Calculated properties

Task: estimate the r2SCAN+D3(BJ)-ATM result for InTlRb$_2$O$_4$ [P2/m, monoclinic] ((010) in-plane biaxial strain of +2%).
Answer: static dielectric constant 12.7

Q: What does r2SCAN+rVV10 give for CaMnRhP2 [I-4m2]?
A: The cell volume per atom is 15.2 Å³/atom.

Q: What does CAM-B3LYP give for o-HfO$_2$ [Pca2$_1$, orthorhombic] (-0.5% axial strain in the [100] direction)?
A: The calculated minimum vertical band gap is 9.518 eV.
In the lab, unstrained HfO2 (monoclinic, P21/c) shows a smallest direct gap of 5.61 eV (powder, 300 K, diffuse reflectance).

Task: estimate the r2SCAN result for SnCuNb$_4$ [I422, tetragonal].
Answer: calculated VBM–CBM gap 0.00 eV

Task: estimate the r2SCAN result for wurtzite ZnS [P63mc] (at 2 GPa).
Answer: lattice thermal conductivity at 300 K, averaged over x, y and z 42.08 W/mK, κ$_{lat}$ ⊥ c at 300 K 42.49 W/mK, lattice thermal conductivity in the c direction at 300 K 41.25 W/mK and orientation-averaged phonon thermal conductivity at 300 K for isotopically pure material 47.78 W/mK
Experimentally, ZnS (phase not stated) at ambient pressure has a thermal conductivity of 26 W/(m K) (300 K). Experimentally, ZnS (wurtzite, P63mc) at ambient pressure has a thermal conductivity of 27 W/(m K) (in the basal plane).

Q: What does HSE06 give for GaB$_3$Sb$_3$As [Pmm2, orthorhombic]?
A: The average electron effective mass is 0.26 m₀.

Q: What does HSE06 give for Cd$_2$OS [Pnma, orthorhombic]?
A: The formation energy per atom is -0.82 eV atom⁻¹.

Q: What does HISS give for CsSbCl$_6$ [R-3, rhombohedral]?
A: The calculated minimum vertical band gap is 4.304 eV.

Task: estimate the PBEsol result for WB2 [R-3m].
Answer: formation energy per atom -0.39 eV atom⁻¹

Task: estimate the PBEsol result for Zn$_2$Co$_3$V [P4/mmm, tetragonal].
Answer: elastic stiffness coefficient c$_{33}$ 269.9 GPa, elastic stiffness coefficient c$_{44}$ 111.4 GPa, polycrystalline Poisson's ratio ν (Hill average) 0.319, polycrystalline P-wave velocity 6.014 km s⁻¹, transverse elastic wave velocity in the polycrystal 3.103 km s⁻¹ and Debye temperature derived from elastic moduli 460.8 K

Q: What does WC give for Pt$_2$RuV [P4/mmm, tetragonal]?
A: The magnetic moment per atom is 0.06 μ_B/atom.

Q: What does HSE06 give for Al4BAs4Sb [R3m] (on the lattice of Ga4BAs4Sb)?
A: The calculated VBM–CBM gap is 0.00 eV.